Simulation summary

ZrSc4N5 (space group Immm), (011) surface, a half-occupied layer of Sc termination above N, Sc, N, Sc, N and Zr
functional: r2SCAN meta-GGA
work function: 1.79 eV

ζ-Fe2N-type tungsten hemicarbide, (001) surface, a half-occupied layer of W termination above W
functional: r2SCAN meta-GGA
work function: 4.55 eV
lab value: W2C (phase not stated): work function = 4.58 eV (Richardson constant 190 A/cm2K2)

YGe (space group I41/amd), (101) surface, ending in Y over Ge and Y
functional: r2SCAN meta-GGA
work function: 2.95 eV

YMg5Rh6 (space group Cmmm), (100) surface, ending in YMg5Rh6 over YMg5Rh6
functional: r2SCAN meta-GGA
work function: 4.07 eV

BaMgZn2Al (space group I-4m2), (001) surface, ending in Zn over MgAl
functional: r2SCAN meta-GGA
work function: 4.14 eV

SrMg4Ge2 (space group P42/mnm), (110) surface, ending in Sr2Ge2 over 2 Mg
functional: r2SCAN meta-GGA
work function: 2.86 eV

PtLaGe (space group I4_1md), (101) surface, a half-occupied layer of La termination above La and Ge
functional: r2SCAN meta-GGA
work function: 2.26 eV

Ga4Pt2MgSc (space group Amm2), (100) surface, a half-occupied layer of Ga termination above Ga and ScPt
functional: r2SCAN meta-GGA
work function: 4.38 eV

Cu5Mg13Y5 (space group Cmcm), (010) surface, 2 Mg termination above 2 Mg and 2 Mg
functional: r2SCAN meta-GGA
work function: 3.43 eV

SnAu3P7 (space group P2_1/m), (100) surface, Au2Sn termination above 2 P
functional: r2SCAN meta-GGA
work function: 5.09 eV

Cu3Ti2 (space group I4/mmm), (101) surface, a half-occupied layer of Cu termination above Cu and Cu
functional: r2SCAN meta-GGA
work function: 4.26 eV

Cu2MgLa2 (space group P4/mbm), (100) surface, Cu termination above La
functional: r2SCAN meta-GGA
work function: 3.27 eV

SnHgSr (space group P6_3mc), (10-12) surface, a half-occupied layer of Hg termination above Sn
functional: r2SCAN meta-GGA
work function: 3.84 eV

InNi4Tm (space group F-43m), (110) surface, a half-occupied layer of Ni termination above TmNi2In
functional: r2SCAN meta-GGA
work function: 4.08 eV

chalcopyrite ZnSnN2 (space group I-42d), (101) surface, ending in half a plane of N over Zn, N and Sn
functional: r2SCAN meta-GGA
work function: 5.79 eV
lab value: ZnSnN2 (Pna21): work function = 4.04 eV (film, (001) face, UPS)

MgZr3PdPt2In2 (space group Amm2), (011) surface, ending in half a plane of In over Pt
functional: r2SCAN meta-GGA
work function: 4.37 eV